{"formula": "β-indium monoselenide", "case": "-2% biaxial strain in the (0001) plane", "experiment": "unstrained InSe (P63/mmc): highest zone-centre phonon 226.7 cm⁻¹ (single crystal, Raman)", "xc": "r2SCAN+D3(BJ)", "remark": "without LO-TO splitting", "highest-frequency Γ mode without LO–TO splitting [cm⁻¹]": 237}